Calculated properties

formula & symmetry & case & method & remark & result & experiment \\
\hline
tulameenite (FePt$_2$Cu) & - & - & DFT-PBEsol & not the ground state; doubtful & DOS near E$_F$ (about ±0.2 eV) 0.758 states/eV per atom & - \\
Li$_4$Mn$_5$Ni$_3$O$_{16}$ & Cm, monoclinic & - & PBE+U & - & volume 10 Å³ per atom & - \\
K4PbCTe & R3m & on the lattice of K4PbCSe & PBE+D3(BJ) & - & mean nearest-neighbour (NN) spacing 2.894 Å; mean distance d$_{avg}$ of the 7 nearest atoms from the Te site 3.364 Å & - \\
PdAuSn$_8$ & C222, orthorhombic & +1.6% uniaxial deformation along [010] & PET-MAD-S 1.6 (machine-learned potential) & - & volume 25 Å³ per atom & - \\
La3Si2 & P4/mbm & at 4 GPa & DFT (LDA) & - & DOS near E$_F$ (about ±0.2 eV) 1.100 states/eV per atom & - \\
ZrSi$_4$C$_5$ & R3m, rhombohedral & - & PET-OMAD-S+D3(BJ) (machine-learned potential) & without LO-TO splitting & highest-frequency Γ mode without LO–TO splitting 893 1/cm & - \\
rock salt indium mononitride & Fm-3m, cubic & at the lattice parameters of ScN & PW91 & without LO-TO splitting & highest-frequency Γ mode without LO–TO splitting 371 1/cm & InN (F-43m): highest zone-centre phonon 457 cm⁻¹ (film, Raman scattering) \\
diantimony tritelluride (Sb$_2$Te$_3$) & Pnma, orthorhombic & +3% biaxial (100) strain at constant perpendicular cell length & PBE+D3(BJ) & doubtful & electron band mass 0.22 m0 & - \\